DFT results

zinc-blende CdTe [F-43m, no. 216] was studied in DFT-PBEsol, where its theoretical band gap equals 0.67 eV. When it is measured, the band gap is 1.56 eV (0 K). Within HSE06@PBE, AgCl2Na [R3m, no. 160] is found to have a theoretical band gap of 3.54 eV. hexagonal GaS was studied in HSE06@PBE, where its theoretical band gap equals 2.24 eV. When it is measured, the band gap is 2.52 eV (layered hexagonal, photoconductivity spectroscopy). Within DFT-PBEsol, ordered Si0.5Ge0.5 [Imm2, no. 44] (-0.5% biaxial strain in the (001) plane) is found to have a theoretical band gap of 0.00 eV. As measured, Si0.5Ge0.5 (alloy, amorphous) has an optical gap of 1.43 eV (film, hydrogenated a-Si,Ge:H, about 50 at.% Ge, magnetron sputtered, Tauc plot). Ge7Si4Sn3 [R3m, no. 160] (+1.5% biaxial strain in the (0001) plane, other dimensions held) was studied in hybrid DFT (HSE06), where its theoretical band gap equals 0.00 eV. Nb2O8TaV [P2/m, no. 10] (-1.5% biaxial strain in the (100) plane) was studied in DFT-PBE, where its theoretical band gap equals 0.00 eV. cinnabar-type HgSe [P3221] (+1% biaxial strain in the (0001) plane, other dimensions held) was studied in PBE0@PBE, where its theoretical band gap equals 1.70 eV. In the lab, unstrained HgSe (F-43m) shows a band gap of 0.0 eV (zero-gap material). BaS3Zr [P3m1, no. 156] was studied in HSE06@PBE, where its theoretical band gap equals 2.28 eV. As measured, BaS3Zr (Pnma) has a band gap of 1.92 eV (single crystal, 295 K, band-to-band photoluminescence).